According to LDA (VWN), SnWS$_{2}$Se$_{2}$ in P2/m (under 4 GPa) has a DOS within ~0.2 eV of E$_{F}$ of 0.428 states/eV per atom.
According to PBEsol, HgZnSSe in P3m1 (-1% biaxial strain in the (11-20) plane) has a volume per atom of 23.6 Å3/atom.
At the PBEsol level, Mn2Co2N in Cmmm (+1% uniaxial strain along [100]) shows a DOS within ~0.2 eV of E$_{F}$ of 0.763 states/eV per atom, a spin polarization near the Fermi level of 20.44 %, a maximum local spin moment of 2.537 μB, an E(ε) − E(0) of 0.504 meV atom⁻¹ and a tension-positive uniaxial stress of 1.407 GPa.
According to PET-MAD-S 1.6 (machine-learned potential), SiGe in P6$_{3}$/mmc has a G$_{VRH}$ of 32.68 GPa, a Hill-averaged Young's modulus of 86.79 GPa, a ΔE (vs. I-4m2 phase) of 489.2 meV atom⁻¹, a Poisson's ratio (Voigt–Reuss–Hill average) of 0.328, an isotropic aggregate V$_{P}$ of 5.204 km s⁻¹ and a transverse sound velocity v$_{t}$ of the polycrystalline aggregate of 2.633 km s⁻¹.
According to PBEsol, anatase IrO$_{2}$ in I4$_{1}$/amd has a DOS within ~0.2 eV of E$_{F}$ of 0.612 states/eV per atom and a ΔE (vs. Pa-3 phase) of 228.3 meV atom⁻¹.
At the LDA level, CrPCl in P3m1 shows a maximum local spin moment of 2.481 μB.
At the PBE+U level, Ca$_{3}$FeGaO$_{6}$ in R-3c shows a formation energy per atom of -2.69 eV per atom.
At the PBEsol level, FeNi$_{3}$S$_{8}$ in R-3 shows a formation energy per atom of -0.45 eV per atom.
At the MACE-MPA-0 (machine-learned potential) level, LaFeGa$_{2}$O$_{6}$ in I-42m shows a volume per atom of 11.3 Å3/atom.
At the PBEsol level, wurtzite AlAs in P6$_{3}$mc shows a lowest zone-centre optic mode frequency (negative when imaginary) of 66.90 cm-1.
At the r²SCAN+rVV10 level, TaPtSe$_{4}$ in P2/m shows a DOS within ~0.2 eV of E$_{F}$ of 0.523 states/eV per atom.
According to r²SCAN, HfSi in Cmmm has a volume per atom of 17.5 Å3/atom. Experimentally, HfSi (Pnma) has a volume of 16.97 Å³/atom (diffraction).
At the r²SCAN+rVV10 level, Janus SnSSe in P3m1 (remark: doubtful) shows a m$_{h}$* (harmonic average over directions) of 0.669 m_e.
According to PBEsol, Mg$_{3}$Hg in Pm-3m has a DOS within ~0.2 eV of E$_{F}$ of 0.387 states/eV per atom, a G$_{VRH}$ of 19.51 GPa, a Hill-averaged Young's modulus of 51.40 GPa, an elastic tensor component C$_{11}$ of 63.46 GPa, an elastic tensor component C$_{12}$ of 38.68 GPa and an elastic tensor component C$_{44}$ of 26.45 GPa.
At the PBE0@PBE level, cubic Rb$_{2}$HfI$_{6}$ shows a calculated energy band gap of 3.99 eV.
According to MACE-MPA-0 (machine-learned potential), Co2ZrTi2 in I4/mmm (remark: doubtful: it relaxed to a cell whose proportions differ from the given one's by over 8%) has a formation energy per atom of -0.07 eV per atom.
According to SevenNet-l3i5 (machine-learned potential), Zr$_{5}$Al$_{2}$C$_{3}$ in R-3m has an elastic tensor component C$_{44}$ of 75.04 GPa, a Poisson's ratio (Voigt–Reuss–Hill average) of 0.262, an isotropic aggregate V$_{P}$ of 6.462 km s⁻¹, a transverse sound velocity v$_{t}$ of the polycrystalline aggregate of 3.670 km s⁻¹ and an elastic Debye temperature θ$_{D}$ of 475.5 K.
According to CHGNet 0.3.0 (machine-learned potential), FeIrNi$_{2}$ in Pmm2 (under 6 GPa) has a volume per atom of 11.4 Å3/atom.
At the r²SCAN level, L12 Pt$_{3}$In shows a bulk modulus of 221 GPa.
At the PW91 level, Zn$_{2}$SSe in P3m1 shows a volume per atom of 21.6 Å3/atom.
At the r²SCAN level, Al$_{3}$P$_{2}$Sb in P3m1 shows an elastic Debye temperature θ$_{D}$ of 430.8 K.
According to MACE-MPA-0 (machine-learned potential), CuSe in P4$_{2}$/mmc has a formation energy per atom of -0.08 eV per atom. When CuSe (α, P63/mmc) is measured, the formation enthalpy is -39.5 kJ/mol (298.15 K, direct synthesis calorimetry).
According to LDA, Ge$_{4}$S$_{3}$Se$_{5}$ in C2 has a volume per atom of 24.2 Å3/atom.
At the rVV10 level, NbWMo$_{2}$Se$_{8}$ in P-6m2 shows a crystal density of 7.011 g/cm3, an average nearest-neighbor distance ⟨d$_{NN}$⟩ of 2.587 Å, an a of 3.392 Å, a unit cell dimension c of 26.15 Å and an avg. NN distance at the Se site (3 neighbors) of 2.587 Å.